LaTaO4 (Cmc21), +2% uniaxial strain along [010] by r2SCAN+D3(BJ) => average electronic part of the relative permittivity 4.672, direction-averaged n(0) 2.161; vs experiment: unstrained LaTaO4 (monoclinic P21/c): electronic permittivity 4.63 (ceramic, 300 K, infrared reflectivity fit)
LuAu2AgGa2 (P-3m1) by MACE-MPA-0 (machine-learned potential) => formation energy from the elements -0.49 eV atom⁻¹